Benchmark for EuAg2Si2 (I4/mmm)

### Volume
| source | value | notes |
|---|---|---|
| DFT-PBEsol | 18.61 Å³/atom | calculated |
| PET-OMat-S (machine-learned potential) | 19.68 Å³/atom | calculated |
| DFT-HSE06 | 19.84 Å³/atom | calculated |
| DFT-r2SCAN | 19.42 Å³/atom | calculated |
| PBEsol+U | 19.06 Å³/atom | calculated |
| optPBE-vdW | 19.9 Å³/atom | calculated |
| DFT-PBE | 19.61 Å³/atom | calculated |
| experiment | 19.48 Å³/atom | diffraction |
| experiment | 19.37 Å³/atom | diffraction |

### Lattice constant a
| source | value | notes |
|---|---|---|
| DFT-PBEsol | 4.209 Å | calculated |
| experiment | 4.309 Å | diffraction |
| experiment | 4.17 Å | diffraction |

### Lattice constant c
| source | value | notes |
|---|---|---|
| DFT-PBEsol | 10.48 Å | calculated |
| experiment | 10.49 Å | diffraction |
| experiment | 11.14 Å | diffraction |